First-principles data

| Compound | Space group | Method | Result |
|---|---|---|---|
| Ag16In16PSe15S15At | P1 | HSEsol | volume 25.7 Å³ per atom |
| Li4Sr3Ge2N6 | Cm | PBEsol ΔSCF, scaled to measurement | estimated energy of Ce³⁺'s lowest 4f-5d absorption 1.97 eV |
| NaTlCaLu4O8 | P2/c | DFT (r2SCAN) | bulk modulus 82 GPa |
| Cs2S3O10 | P-1 | hybrid DFT (HSE06) | theoretical band gap 7.23 eV |